DFT results

ordered Cd0.8Zn0.2Se in I-4m2
functional: Stillinger-Weber (force field)
elastic stiffness c44: 33.29 GPa
Hill-averaged Poisson ratio: 0.270
longitudinal sound velocity v_l (polycrystalline): 4.118 km/s
transverse wave speed c_T in a polycrystalline solid: 2.312 km/s
Debye characteristic temperature from elastic data: 256.6 K

Ag3TiRh4 in P4/mmm
functional: PET-OMAD-S (machine-learned potential)
elastic stiffness c44: 88.29 GPa
Hill-averaged Poisson ratio: 0.322
longitudinal sound velocity v_l (polycrystalline): 5.098 km/s
transverse wave speed c_T in a polycrystalline solid: 2.612 km/s
Debye characteristic temperature from elastic data: 355.7 K

Mg2Y in I4/mmm
functional: MACE-MPA-0 (machine-learned potential)
elastic stiffness c44: 32.81 GPa
Hill-averaged Poisson ratio: 0.288
longitudinal sound velocity v_l (polycrystalline): 4.459 km/s
transverse wave speed c_T in a polycrystalline solid: 2.433 km/s
Debye characteristic temperature from elastic data: 272.6 K

CaAuAs in P63mc
functional: BEEF-vdW
elastic stiffness c44: 18.30 GPa
Hill-averaged Poisson ratio: 0.306
longitudinal sound velocity v_l (polycrystalline): 3.406 km/s
transverse wave speed c_T in a polycrystalline solid: 1.802 km/s
Debye characteristic temperature from elastic data: 209.2 K

TiIrGe in P-6m2
functional: PET-OMat-S (machine-learned potential)
elastic stiffness c44: 49.37 GPa
Hill-averaged Poisson ratio: 0.337
longitudinal sound velocity v_l (polycrystalline): 4.906 km/s
transverse wave speed c_T in a polycrystalline solid: 2.433 km/s
Debye characteristic temperature from elastic data: 327.6 K
measured: TiIrGe (Pnma): Debye temperature = 399 K (polycrystal, calorimetric, T^3 term of low-temperature specific heat)

Be4CdZn3Se8 in P3m1
functional: PET-MAD-S 1.6 (machine-learned potential)
elastic stiffness c44: 28.99 GPa
Hill-averaged Poisson ratio: 0.273
longitudinal sound velocity v_l (polycrystalline): 4.721 km/s
transverse wave speed c_T in a polycrystalline solid: 2.640 km/s
Debye characteristic temperature from elastic data: 319.1 K

PdRhIn2 in Fm-3m
functional: DFT-PBEsol
elastic stiffness c44: 73.69 GPa
Hill-averaged Poisson ratio: 0.415

CuHg2AlS4 in I-4
functional: PET-MAD-S 1.6 (machine-learned potential)
elastic stiffness c44: 32.19 GPa
Hill-averaged Poisson ratio: 0.356
longitudinal sound velocity v_l (polycrystalline): 4.036 km/s
transverse wave speed c_T in a polycrystalline solid: 1.910 km/s
Debye characteristic temperature from elastic data: 228.8 K

Mn2RuC6As6 in P-31m
functional: hybrid DFT (HSE06)
elastic stiffness c44: 5.43 GPa
maximum atom-resolved spin moment: 4.548 μ_B
Hill-averaged Poisson ratio: 0.376
longitudinal sound velocity v_l (polycrystalline): 2.836 km/s
transverse wave speed c_T in a polycrystalline solid: 1.265 km/s
Debye characteristic temperature from elastic data: 150.1 K

Al3Ga3P4As2 in P3m1
functional: PET-OMAD-S (machine-learned potential)
elastic stiffness c44: 36.42 GPa
Hill-averaged Poisson ratio: 0.269
Vickers hardness predicted by an empirical model: 6.258 GPa
longitudinal sound velocity v_l (polycrystalline): 5.953 km/s
transverse wave speed c_T in a polycrystalline solid: 3.348 km/s
Debye characteristic temperature from elastic data: 401.3 K

NaKPdH2 in I4mm
functional: PET-OMAD-S (machine-learned potential)
elastic stiffness c44: 17.07 GPa
Hill-averaged Poisson ratio: 0.179
longitudinal sound velocity v_l (polycrystalline): 3.525 km/s
transverse wave speed c_T in a polycrystalline solid: 2.204 km/s
Debye characteristic temperature from elastic data: 276.2 K

Zr2VIn3 in R-3m
functional: PET-OMat-S (machine-learned potential)
elastic stiffness c44: 63.65 GPa
Hill-averaged Poisson ratio: 0.245
longitudinal sound velocity v_l (polycrystalline): 4.497 km/s
transverse wave speed c_T in a polycrystalline solid: 2.614 km/s
Debye characteristic temperature from elastic data: 311.7 K

Cu2P in Fm-3m
functional: DFT (LDA)
elastic stiffness c44: 63.55 GPa
Hill-averaged Poisson ratio: 0.344
longitudinal sound velocity v_l (polycrystalline): 5.710 km/s
transverse wave speed c_T in a polycrystalline solid: 2.782 km/s
Debye characteristic temperature from elastic data: 396.8 K

GaAl5PAs5 in P3m1
functional: PET-OMAD-S (machine-learned potential)
elastic stiffness c44: 29.55 GPa
Hill-averaged Poisson ratio: 0.282
Vickers hardness predicted by an empirical model: 5.404 GPa
longitudinal sound velocity v_l (polycrystalline): 5.595 km/s
transverse wave speed c_T in a polycrystalline solid: 3.084 km/s
Debye characteristic temperature from elastic data: 362.8 K

ZrPt2Ni in P4/mmm
functional: SevenNet-l3i5 (machine-learned potential)
elastic stiffness c44: 69.65 GPa
Hill-averaged Poisson ratio: 0.357
longitudinal sound velocity v_l (polycrystalline): 4.403 km/s
transverse wave speed c_T in a polycrystalline solid: 2.075 km/s
Debye characteristic temperature from elastic data: 278.1 K

Rb4HgP2 in R-3m
functional: MACE-MPA-0 (machine-learned potential)
elastic stiffness c44: 4.55 GPa
Hill-averaged Poisson ratio: 0.304
longitudinal sound velocity v_l (polycrystalline): 2.530 km/s
transverse wave speed c_T in a polycrystalline solid: 1.342 km/s
Debye characteristic temperature from elastic data: 129.6 K